DFT results

SnGe3S4 [Pm] (-2.4% biaxial strain in the (001) plane) was studied in r2SCAN+rVV10, where its calculated E_g equals 0.7 eV. Measurements on Ge0.75Sn0.25S (Pnma) find a band gap of 1.4 eV (nanostructure, diffuse reflectance).

SrAlGaTe4 [I222] was studied in DFT-PBEsol, where its bulk modulus equals 28 GPa.

Within DFT-PBEsol, trigonal Ir2Ru [P-3m1, trigonal] (remark: without LO-TO splitting) is found to have an ω_max(Γ) of 241 1/cm.

Within DFT-PBEsol, HfAg2 [P6/mmm] (remark: without LO-TO splitting) is found to have an ω_max(Γ) of 190 1/cm.

Within hybrid DFT (HSE06), LuNbAl4 [F-43m] is found to have a shear modulus (VRH average) of 92.12 GPa, a VRH Young's modulus of 218.7 GPa, an elastic stiffness coefficient c11 of 247.4 GPa, an elastic stiffness coefficient c12 of 50.82 GPa, an elastic stiffness coefficient c44 of 88.22 GPa and a Poisson's ratio (Hill) of 0.187.

Sc2SnSe2S2 [Cm] was studied in DFT-PBEsol, where its shear modulus (VRH average) equals 25.92 GPa, its VRH Young's modulus equals 66.48 GPa, its highest Γ-point phonon frequency of the simulation cell equals 313.8 1/cm, its E_mix (ref. Sc2SnSe4 and Sc2SnS4, both C2/m) equals 0.295 meV per atom, its Poisson's ratio (Hill) equals 0.282 and its polycrystalline longitudinal elastic wave velocity v_l equals 4.487 km s⁻¹.

rhombohedral BiGaCu2O6 [R3, rhombohedral] was studied in SevenNet-0 (machine-learned potential), where its lowest q = 0 optical phonon frequency ν_opt (minus sign if imaginary) equals 91.72 1/cm.

rhombohedral BiFeO3 [R3c] (-0.5% uniaxial strain along [0001]) was studied in DFT (r2SCAN), where its net spin moment equals 0.0 μB/atom. In experiments on BiFeO3 (perovskite), the saturation moment per atom is 0.01 μB (in a saturating field, 5 K, weak ferromagnetism of canted antiferromagnet, epitaxial film, SQUID magnetometry).

Within DFT (r2SCAN), cubic BiRuTiLi [F-43m, cubic] is found to have a harmonic mean of the directional hole effective masses of 0.732 m₀.

hexagonal SnZnMg [P6_3/mmc, hexagonal] was studied in optB88-vdW (remark: doubtful), where its density of electronic states g(E) within roughly 0.2 eV on either side of the Fermi level equals 0.357 states/eV per atom.

tetragonal Al3NiRhRu [P4mm, tetragonal] was studied in DFT (LDA), where its E_form equals -0.8 eV per atom.

Within DFT-PBEsol, monoclinic Cd2Pb2SeSTe2 [Pm, monoclinic] (remark: doubtful: the gap is so narrow that the bands may be crossed or inverted) is found to have a calculated min. direct gap of 0.209 eV.

orthorhombic Mg2SrSe3 [Immm, orthorhombic] (fixed CaMg2Se3 cell) was studied in DFT (r2SCAN), where its calculated E_g equals 2.8 eV.

Within r2SCAN+D3(BJ)-ATM, tetragonal Zn2SiO4 [I-42d, tetragonal] (under 9 GPa) (remark: without LO-TO splitting) is found to have an ω_max(Γ) of 979 1/cm.

rhombohedral AlV2C [R3m, rhombohedral] was studied in DFT (r2SCAN), where its 300 K lattice-scattering resistivity in the basal plane equals 14.23 μΩ cm, its 300 K lattice-scattering resistivity along c equals 68.35 μΩ cm, its e-ph coupling constant equals 0.406 and its electronic mean free path ℓ at 300 K equals 6.673 nm. Experiment gives AlV2C (P63/mmc) a resistivity of 25 μΩ cm (300 K).

Within PET-OMAD-S+D3(BJ) (machine-learned potential), InGa5Te3Se3 [Cm] (-1% uniaxial strain along [010]) is found to have a lowest q = 0 optical phonon frequency ν_opt (minus sign if imaginary) of 34.38 1/cm.

Within DFT (LDA), NaAlSe2 [I4/mcm] is found to have a cell volume per atom of 21 Å³/atom. In experiments on NaAlSe2 (C2/c), the volume is 24.88 Å³/atom (diffraction).

monoclinic PdB2O4 [C2/c, monoclinic] was studied in DFT (r2SCAN), where its mass per unit volume equals 5.186 g/cc, its average nearest-neighbor distance equals 1.531 Å, its length of lattice vector a equals 9.455 Å, its lattice parameter b equals 6.080 Å, its c-axis length equals 4.389 Å and its angle between the a and c axes of the conventional cell equals 102.9 °. When PdB2O4 (CuB2O4 type, I-42d) is measured, the density is 4.92 g/cm³ (single crystal, calculated from lattice parameters, X-ray).

Within hybrid DFT (HSE06), tetragonal RhZr4Ge [I422, tetragonal] is found to have a calculated E_g of 0.0 eV.

Within hybrid DFT (HSE06), tetragonal ScMgNO [P4/mmm, tetragonal] is found to have a length of lattice vector a of 3.112 Å, a c-axis length of 4.360 Å, a mass per unit volume of 3.905 g/cc and an average nearest-neighbor distance of 2.180 Å.

Within r2SCAN-L, hexagonal CuAg2 [P6_3/mmc, hexagonal] is found to have a calculated E_g of 0.0 eV.

Zr3HfN4 [Pmm2] was studied in SevenNet-0 (machine-learned potential), where its E_form equals -1.7 eV per atom.

Within DFT-PBEsol, triclinic Cs6B2AsP3 [P1, triclinic] is found to have a Debye characteristic temperature from elastic data of 134.1 K.

Within LAK, tetragonal InCuTiMg [P4mm, tetragonal] is found to have an E_form of -0.1 eV per atom.

hexagonal LuNaO2 [P6_3/mmc, hexagonal] (-2% uniaxial deformation along [1-100]) was studied in hybrid DFT (HSE06), where its calculated min. direct gap equals 5.370 eV.

Within DFT-PBEsol, rhombohedral Ag3Rb3Sb2 [R-3m, rhombohedral] is found to have an E_form of -0.3 eV per atom.

Within DFT-PBEsol, monoclinic GaPt5 [P2/m, monoclinic] is found to have a density of electronic states g(E) within roughly 0.4 eV on either side of the Fermi level of 0.804 states/eV per atom and a highest Γ-point phonon frequency of the simulation cell of 209.5 1/cm.

Within DFT (r2SCAN), hexagonal NiYP [P6_3/mmc, hexagonal] is found to have an E_form of -1.3 eV per atom.

tetragonal Mo2LaGe2C [P4/mmm, tetragonal] was studied in r2SCAN+SOC, where its cell volume per atom equals 17 Å³/atom.

Within PET-OMat-S+D3(BJ) (machine-learned potential), tetradymite-type Bi2Te2Se [R-3m, rhombohedral] (+1.5% uniaxial deformation along [1-100]) is found to have a strain energy per atom of 0.953 meV per atom and a uniaxial stress σ (positive in tension) of 0.671 GPa.

tetragonal Fe2BaSe4 [I4/m, tetragonal] was studied in hybrid DFT (HSE06) (remark: not the ground state), where its net spin moment equals 0.9 μB/atom.

triclinic In2Ag2SeSTe2 [P1, triclinic] was studied in r2SCAN+rVV10 (remark: doubtful: it includes the strain energy of another functional's geometry), where its E_form equals -0.4 eV per atom.